DFT results

Within r2SCAN+D3(BJ), δ-Sb2Te is found to have an atomic volume of 32 Å³ per atom. Within MN12-SX, spinel cadmium aluminate (Fd-3m, #227) (under an applied pressure of 4 GPa) is found to have a calculated direct band gap of 4.701 eV and a reciprocal of the direction-averaged inverse hole effective mass of 0.812 m_e. Sr2HgAsSb (Cmc21, #36) (-0.5% biaxial strain parallel to (001)) was studied in DFT (PBEsol), where its atomic volume equals 30 Å³ per atom. Within HSE06 hybrid DFT, CsNaPdSi2 (P-6m2) is found to have an enthalpy of formation of 0.0 eV per atom. La2PdCuGe2 (P-6m2, #187) was studied in PET-OMat-S (machine-learned potential), where its Hill shear modulus equals 25.57 GPa, its Young's modulus (Voigt–Reuss–Hill average) equals 68.93 GPa, its c11 equals 126.9 GPa, its c12 equals 73.54 GPa, its c13 equals 56.74 GPa and its c33 equals 80.55 GPa. Within r2SCAN meta-GGA, β-tridymite silica (P63/mmc, #194) ([1-100]–[0001] shear strain: +2.4%) is found to have a strain energy of 1.489 meV/atom and a tangential stress of 1.182 GPa. Within HSEsol, Zr2TiS2Se4 (P3m1) (+1% biaxial strain in the (0001) plane) is found to have a calculated direct band gap of 0.848 eV. Within DFT (PBEsol), FeCoPt (P63/mmc, #194) (under an applied pressure of 3 GPa) is found to have an atomic volume of 12 Å³ per atom. Within HSE12s, ordered Hf2.5Ti1.5Mo3 (Pm, #6) is found to have an electronic DOS in a window of about ±0.4 eV centered on the Fermi energy of 0.930 states/eV per atom. Within r2SCAN meta-GGA, Hg5SnSe4Te2 (Pm, #6) (using the Pb5SnSe4Te2 cell parameters) is found to have an electronic DOS in a window of about ±0.4 eV centered on the Fermi energy of 0.422 states/eV per atom. Ba3WN3 (Cmcm, #63) was studied in MS-B86bl (remark: doubtful: it includes the strain energy of another functional's geometry), where its enthalpy of formation equals -0.6 eV per atom. RbCrS2O8 (P-3) was studied in DFT (PBEsol), where its atomic volume equals 14 Å³ per atom. RbLiPtF6 (P-31c, #163) was studied in AM05, where its enthalpy of formation equals -2.2 eV per atom. Within r2SCAN+SOC, Sr4Au3Sb (I4/mmm, #139) (-2% biaxial strain parallel to (001)) is found to have an atomic volume of 28 Å³ per atom. Experiment gives unstrained C2H3N (Cmc21) a volume of 10.74 Å³/atom (206 K, diffraction). beta-acetonitrile (MeCN) (Cmc21, #36) (+1.5% strain applied along the [010] axis) was studied in rVV10, where its atomic volume equals 10 Å³ per atom. Within HSE06 hybrid DFT, Ca3Ga3Si2SbO14 (P321) (+3% biaxial strain in the (0001) plane) is found to have an atomic volume of 13 Å³ per atom. Within SevenNet-l3i5 (machine-learned potential), Sc3SnC2 (P63/mmc) is found to have an enthalpy of formation of -0.6 eV per atom. An ultrathin sheet of Tl3Ga3Se4Te2 was studied in PBE0@PBE (remark: doubtful), where its ionization energy equals 5.9 eV. Within TASK, CoNb6 (I4/mmm) (+1.5% uniaxial strain along [001], other dimensions held) is found to have an electronic DOS in a window of about ±0.2 eV centered on the Fermi energy of 1.015 states/eV per atom. Sb2O2Se (Immm, #71) (under an applied pressure of 0.5 GPa) was studied in r2SCAN meta-GGA, where its unit-cell edge length a equals 3.828 Å, its lattice parameter b equals 4.131 Å, its length of lattice vector c equals 13.03 Å, its density equals 5.714 g/cm^3, its mean distance to the closest neighbouring atom equals 2.370 Å and its min. Se–1NN distance equals 2.865 Å. Ba3MnBi2O9 (P-3m1, #164) was studied in CHGNet 0.3.0 (machine-learned potential), where its Hill shear modulus equals 40.31 GPa, its Young's modulus (Voigt–Reuss–Hill average) equals 107.2 GPa, its c11 equals 157.6 GPa, its c12 equals 75.84 GPa, its c13 equals 79.15 GPa and its c33 equals 159.8 GPa. Sr2AgAuBi2 (P-4m2, #115) was studied in PET-OMat-S (machine-learned potential), where its c44 equals 16.77 GPa, its Hill-averaged Poisson ratio equals 0.309, its longitudinal sound velocity v_l (polycrystalline) equals 2.900 km s⁻¹, its v_t (polycrystal) equals 1.526 km s⁻¹ and its Θ_D (elastic) equals 161.5 K. LaVSe4 (I41/a, #88) was studied in optPBE-vdW, where its reciprocal of the direction-averaged inverse hole effective mass equals 1.228 m_e, its Hill shear modulus equals 12.52 GPa, its Young's modulus (Voigt–Reuss–Hill average) equals 34.73 GPa, its c11 equals 72.28 GPa and its c12 equals 42.87 GPa. Hg2Mg2S3Te (Cm, #8) was studied in DFT (PBEsol), where its atomic volume equals 26 Å³ per atom.